| crystal | space group | system | experiment | theory | remark | result |
|---|---|---|---|---|---|---|
| Mg2Zn3O5 | I-4m2 | - | - | SevenNet-0 (machine-learned potential) | - | shear modulus (VRH average) 40.70 GPa; modulus of elasticity (Hill average) 109.9 GPa; single-crystal elastic constant C11 196.8 GPa; single-crystal elastic constant C12 61.16 GPa; single-crystal elastic constant C13 109.5 GPa; single-crystal elastic constant C33 144.5 GPa |
| cubic perovskite YAlO3 | Pm-3m | - | - | PBEsol | - | electron effective mass m* 0.46 m_e |
| CsSn2Cl5 | I4/mcm | +2% biaxial strain in the (001) plane | unstrained CsSn2Cl5 (I4/mcm): volume 30.91 Å³/atom (diffraction) | PET-OMat-S (machine-learned potential) | - | volume per atom 34 Å3/atom |
| jacutingaite (HgPt$_{2}$Se$_{3}$) | - | - | HgPt2Se3 (C2/m): volume 23.82 Å³/atom (diffraction) | PET-OMat-S (machine-learned potential) | - | volume per atom 22 Å3/atom |
| ZrSiO$_{4}$ | I$\bar{4}$m2, No. 119 | - | - | r²SCAN+rVV10 | doubtful | electron effective mass m* 1.19 m_e |
| AlInO$_{3}$ | R3c, No. 161 | - | - | PBE | - | compression modulus 165 GPa |
| Nb$_{2}$TaPO$_{10}$ | Pm, No. 6 | - | - | r²SCAN | - | volume per atom 13 Å3/atom |
| CrMnF$_{5}$ | C2/c, No. 15 | - | - | PBE+U | - | largest local spin magnetic moment μ$_{spin}$ 4.680 μB |
| VTi$_{2}$WSi$_{4}$ | Pmm2, No. 25 | (001) in-plane biaxial strain of -2.25% | - | PBEsol | - | density of electronic states g(E) within roughly 0.2 eV on either side of the Fermi level 0.596 states/eV per atom |
| Y3ScO6 | P3m1 | - | - | PBEsol | - | volume per atom 13 Å3/atom |
| Ti$_{2}$BiNaO$_{6}$ | R3, No. 146 | - | Bi0.5Na0.5TiO3 (alloy, perovskite, rhombohedral, R3c): static permittivity 705 (ceramic, 298 K, at 100 kHz, 95% dense, LCR meter) | PBEsol | - | ε$_{s}$ 72 |
| MnBr2 | C2/m | +0.8% biaxial strain in the (001) plane | - | r²SCAN+rVV10 | doubtful | electron effective mass m* 1.72 m_e |